Simulation summary

formula  space group  theory  result  experiment
Cs2 Li1 Nb1 S4  Fddd  r²SCAN+rVV10  volume 31.6 Å³/atom  Cs2 Li1 Nb1 S4 (P-1): volume 30.37 Å³/atom (diffraction)
CsTiO(AsO4)  Pna21  HSE  volume 15.5 Å³/atom  volume 15.47 Å³/atom (297 K, diffraction)
Ge1 S4 Zn2  I-4  r²SCAN  density 3.81 g/cm³; energy above competing phases 19 meV/atom; cohesive energy 3.38 eV/atom  -
La1 N2 Ti1  Pmmn  r²SCAN  density 6.37 g/cm³; energy above competing phases 22 meV/atom; cohesive energy 6.26 eV/atom; states at Fermi level 0.39 per eV per atom  -